LiBeBO3 (P-1): theory against experiment

Volume. Calculations give 8.74 Å³/atom with PBE, 8.42 Å³/atom with r²SCAN, 8.32 Å³/atom with r²SCAN+rVV10, 8.463 Å³/atom with PBEsol, 8.47 Å³/atom with PBE0 and 8.772 Å³/atom with PET-OMat-S (machine-learned potential). Experiment gives 8.54 Å³/atom (293 K, diffraction).